Calculated properties

When monoclinic Pt3AgAu [Cm] (Cm order) is calculated with PET-MAD-S 1.6 (machine-learned potential), the formation energy is -0.02 eV atom⁻¹.

When monoclinic Fe2Co2Ni5 [C2/m] is calculated with BEEF-vdW, the calculated electronic band gap is 0.00 eV.

When LaCrO4 [C2/c] is calculated with r2SCAN, the density of states within about 0.4 eV of the Fermi energy is 0.289 states/eV per atom, the spin polarisation of the electronic states near the Fermi level is 99.98 % and the maximum atom-resolved spin moment is 0.979 μ_B.

When orthorhombic V5Si [Cmmm] (+2% biaxial strain in the (001) plane, other dimensions held) is calculated with r2SCAN, the calculated electronic band gap is 0.00 eV.

We ran MS2 on tetragonal Ti2NbAl5 [I4/mmm] (remark: doubtful: it includes the strain energy of another functional's geometry) and found that its formation energy is -0.40 eV atom⁻¹.

We ran HSE06 on orthorhombic Cu2CdGeS2Te2 [Fmm2] (+1.5% uniaxial strain along [001]) and found that its calculated direct band gap is 0.829 eV.

We ran HSE06 on RbKH2I4 [I422] (+3% uniaxial strain along [100], other dimensions held) and found that its average nearest-neighbor distance is 2.382 Å, its shortest K–neighbor distance in the first coordination shell is 3.764 Å and its largest K–ligand distance in the first coordination shell is 3.899 Å.

When monoclinic C4H4S2 [P2_1] is calculated with r2SCAN+rVV10 (remark: doubtful), the me* is 4.88 m_0.

We ran PBEsol on tetragonal Ba2RuFeO6 [P4/mmm] (P4/mmm order with 67% unlike pairs) and found that its density of states within about 0.4 eV of the Fermi energy is 0.549 states/eV per atom, its spin polarisation of the electronic states near the Fermi level is 13.75 % and its maximum atom-resolved spin moment is 3.293 μ_B.

When Cs2PtCl6 (Fm-3m) is measured, the refractive index is 1.757 (on a powder). When vacancy-ordered double perovskite cesium hexachloroplatinate(IV) (-0.8% uniaxial strain along [110]) is calculated with PBEsol, the lowest zone-center optical phonon frequency (negative if imaginary) is 49.08 1/cm, the one-third of the trace of the high-frequency dielectric tensor is 3.258 and the static refractive index n(0) averaged over directions is 1.805.

We ran rSCAN on Ba2IrO4 [I4/mmm] (-1% biaxial strain in the (001) plane) and found that its density of states within about 0.2 eV of the Fermi energy is 0.498 states/eV per atom.

We ran WC on tetragonal Co5Ru4 [I4/mmm] (on the lattice of Co5Pt4) and found that its net magnetization is 0.72 μB per atom.